We ran HISS+SOC on ordered MgS$_{0.5}$Te$_{0.5}$(11$\bar{2}$0) surface (R3m) (8.5 Å thick) and found that its calculated E$_g$ is 3.45 eV. We ran vdW-DF3-opt1 on Zr$_2$B(11$\bar{2}$0) surface (R3m) (9.5 Å thick) (remark: doubtful: the cells may differ in a second way, such as a distortion that only some of them made, so their differences needn't come from the stated change) and found that its work function is 3.47 eV. When Cs$_2$UO$_4$(100) surface (I4/mmm) (10.9 Å thick) is calculated with PBEsol, the surface energy is 0.50 J m⁻². We ran PBEsol on the (100) surface of BaMnCoP2 (I-4m2) (3.8 Å film) and found that its magnetic moment per atom is 0.75 μB per atom. When substitutional zinc on the germanium site (site 1 of 3) in Sr$_2$AgGa$_3$Ge$_4$ (C222) (1/12 substitution) is calculated with r2SCAN, the electronic DOS in a window of about ±0.4 eV centered on the Fermi energy is 0.268 states/eV per atom. When the (110) surface of V2AuS4 (Imm2) (9.2 Å film) is calculated with rMS-RPBEl, the electronic DOS in a window of about ±0.2 eV centered on the Fermi energy is 0.352 states/eV per atom. When HfTiCoIn (P4mm) is calculated with PBEsol, the a is 2.954 Å, the cell length c is 7.712 Å, the ρ is 9.875 g/cm3, the mean nearest-neighbor separation is 2.680 Å and the shortest nearest-neighbor distance is 2.524 Å. We ran PBEsol on the (100) surface of BaAuIn3 (I4mm) (9.5 Å film) and found that its electronic DOS in a window of about ±0.2 eV centered on the Fermi energy is 0.593 states/eV per atom. When Hf substituting for Ta (site 3 of 3) in Ta5Mo4 (P-3m1) (1 in 20) is calculated with optB88-vdW, the electronic DOS in a window of about ±0.4 eV centered on the Fermi energy is 0.827 states/eV per atom. When neutral silicon on the zinc site (4-fold site) in ordered Mg$_{0.5}$Zn$_{1.5}$SiO$_4$ (Imm2) (28-atom supercell, referenced to the pure elements) is calculated with HSE06, the formation energy E$_f$ is 2.90 eV. We ran PBEsol on Na$_2$HgSnSe$_4$(100) surface (I$\bar{4}$) (6.7 Å thick) and found that its calculated E$_g$ is 2.08 eV. We ran r²SCAN+D3(BJ)-ATM on CaNbO$_3$(11$\bar{2}$0) surface (R3c) (8.3 Å thick) and found that its surface energy is 1.50 J m⁻². When Sc$_4$FeTe (C2/c) is calculated with HISS, the calculated E$_g$ is 0.00 eV. We ran PBEsol+D3(BJ) on LaAuS$_2$(10$\bar{1}$0) surface (R$\bar{3}$m) (7.7 Å thick) and found that its electron affinity is 4.03 eV. When a neutral native zirconium interstitial in ZrPS (C2/m) (30 atoms/cell) is calculated with r2SCAN, the maximum host-atom displacement Δr$_{max}$ is 0.371 Å. When neutral lead on the selenium site (next to 6 Pb) in Pb$_4$SnS$_3$Se$_2$ (Imm2) (30 atoms/cell) is calculated with r²SCAN+rVV10, the calculated HOMO-LUMO energy gap ΔE$_{HL}$ is 0.000 eV. When CrTiHfN$_3$(11$\bar{2}$0) surface (P3m1) (6.1 Å thick) is calculated with PBEsol (remark: not the ground state), the electronic DOS in a window of about ±0.2 eV centered on the Fermi energy is 0.548 states/eV per atom, the spin polarisation of the electronic states near the Fermi level is 14.58 % and the maximum local spin moment is 1.888 μ_B. When La$_3$P$_2$ (R$\bar{3}$m) is calculated with PBEsol, the second-order elastic constant C$_{33}$ is 56.89 GPa, the second-order elastic constant C$_{44}$ is 0.99 GPa and the polycrystalline Poisson's ratio ν (Hill average) is 0.391. When substitutional cobalt on the nickel site in Mn$_2$Rh$_9$Ni (P4/mmm) (1/4 substitution) is calculated with N12 (remark: doubtful: it includes the strain energy of another functional's geometry), the energy of substitution is -0.06 eV. We ran PET-OMAD-S (machine-learned potential) on a neutral native nitrogen interstitial in YHf$_5$N$_6$ (C2/m) (36-atom supercell, referenced to the pure elements) and found that its formation energy E$_f$ is 3.07 eV. We ran r2SCAN on Te substituting for Br (site 2 of 3) in La4AuBr5 (C2/m) (1 in 15) and found that its electronic DOS in a window of about ±0.4 eV centered on the Fermi energy is 0.581 states/eV per atom. We ran r²SCAN+SOC on BaCu$_2$Sb$_2$(100) surface (P4/nmm) (4.6 Å thick) and found that its electronic DOS in a window of about ±0.2 eV centered on the Fermi energy is 0.399 states/eV per atom. We ran M05 on Mg3Cd3S5Se (Pm) and found that its calculated maximum bandgap in the neighbourhood of the Fermi energy is 3.751 eV and its calculated HOMO-LUMO energy gap ΔE$_{HL}$ is 3.751 eV. We ran HSE06 on stillwellite-type SrBPO5 (P3221) and found that its mean atomic volume is 11.7 A^3/atom. Experimentally, it has a volume of 11.75 Å³/atom (diffraction).